DFT results

calcium selenogallate (CaGa2Se4) (I-4) by PW91 → bulk modulus B0 27 GPa
SrAl2ZrO6 (R32) by PET-OMat-S (machine-learned potential) (remark: without LO-TO splitting) → highest Γ-point phonon frequency 757 cm^-1
cubic Laves phase Ni2Y by DFT (LDA) → Hill-averaged Poisson ratio 0.330, aggregate compressional wave velocity VP 5.239 km/s, S-wave velocity of the polycrystalline material 2.639 km/s, θD from elastic constants 363.6 K [measured: Ni2Y (F-43m): Debye temperature = 295 K (polycrystal, calorimetric, Cp/T against T² below 4 K)]
VWSe4 (P-6m2) by DFT (LDA) → mean density of states in a window of roughly ±0.2 eV centred on EF 0.562 states/eV per atom, DOS spin polarization near EF -5.75 %, maximum local spin moment 0.148 μB